Simulation summary

According to r²SCAN, Na<sub>2</sub>Mg(CO<sub>3</sub>)<sub>2</sub> (R-3) has a mean atomic volume of 10 A^3/atom. Experimentally, it has a volume of 10.54 Å³/atom (diffraction). According to optB88-vdW, ZrSiS (P4/nmm) has a K<sub>0</sub> of 128 GPa. In the lab, it shows a bulk modulus of 141 GPa (tetragonal PbFCl-type, high-pressure synchrotron XRD). At the PBE level, A15 Nb<sub>3</sub>Au shows a spin contribution to the Nb magnetic moment of 0.00 Bohr magnetons. At the RPA level, cubic Laves phase NdIr<sub>2</sub> (on the r2SCAN structure) shows an E<sub>f</sub> of -0.7 eV/atom. In the lab, NdIr2 (Fd-3m) shows a formation enthalpy of -203 kJ/mol, or -0.701 eV per atom (give or take 0.016, by direct synthesis calorimetry). According to PET-MAD, Reuss's bound at 300 K, on a structure that the potential relaxed and DFT didn't, altaite (PbTe) has a K<sub>0</sub> of 36 GPa. As measured, PbTe (Fm-3m) has a bulk modulus of 41 GPa (cubic, 293 K, polycrystal average from single-crystal data). According to optB88-vdW, cubic RbBH<sub>4</sub> (F-43m) has a mean atomic volume of 14 A^3/atom. According to revPBE+D3, B1 KF has a longitudinal sound speed of 4.53 km/s, a transverse elastic wave velocity of 2.60 km/s and a Debye temperature of 313 K. As measured, KF (Fm-3m) has a longitudinal speed of sound of 4.641 km/s (298 K), a transverse speed of sound of 2.55 km/s (rock salt, polycrystal) and a Debye temperature of 336 K (calorimetric, low-temperature limit). According to BLYP, perovskite GdScO<sub>3</sub> (remark: in its own antiferromagnetic order) has a magnetic moment per atom of 0.0 μ_B/atom. At the HSE06 with spin-orbit coupling level, zinc cobalt oxide (ZnCo<sub>2</sub>O<sub>4</sub>) (Fd-3m) (on the r2SCAN+U structure) shows a calculated energy gap of 4.0 eV. As measured, ZnCo2O4 (Fd-3m) has a band gap of 1.3 eV (film, x-ray photoemission and absorption with optical spectroscopy). At the r2SCANh level, rutile TiO2 (P42/mnm) shows a C<sub>33</sub> of 539 GPa, a C<sub>44</sub> of 134 GPa and a C<sub>66</sub> of 246 GPa. In the lab, it shows a C33 of 480 GPa (rutile, 298 K), a C44 of 125 GPa (rutile, single crystal, 293 K) and a C66 of 192 GPa (rutile, 298 K). According to MS2, Bi<sub>12</sub>GeO<sub>20</sub> (I23) has an E<sub>f</sub> of -1.3 eV/atom. At the LDA level, Pd<sub>3</sub>P<sub>2</sub>S<sub>8</sub> (P-3m1) shows a unit-cell parameter a of 6.731 Å and a unit cell dimension c of 7.165 Å. Experiment gives Pd3P2S8 (P-3m1) a = 6.836, c = 7.239 Å (diffraction). According to LDA, 1:2 ordered perovskite Ba<sub>3</sub>MgTa<sub>2</sub>O<sub>9</sub> (remark: of the electrons alone, at long wavelengths) has a refractive index of 2.16 and a refractive index anisotropy (Δn) of 0.0247. According to r2SCAN+rVV10, corrected for spin-orbit coupling, fangite (Tl<sub>3</sub>AsS<sub>4</sub>) has a calculated minimum direct band gap of 1.65 eV. As measured, Tl3AsS4 (Pnma) has a band gap of 1.8 eV. According to vdW-DF-cx, zirconium tin sulfide (ZrSnS<sub>3</sub>) (Pnma) has a mean atomic volume of 23 A^3/atom. When it is measured, the volume is 23.63 Å³/atom (295 K, diffraction). According to r2SCAN+D3, FeGe(OH)<sub>6</sub> (P1) (remark: D3 may have made this false) has a G<sub>iso</sub> of 53.1 GPa, a polycrystalline Young's modulus E of 133 GPa and an isotropic transverse contraction ratio of 0.251.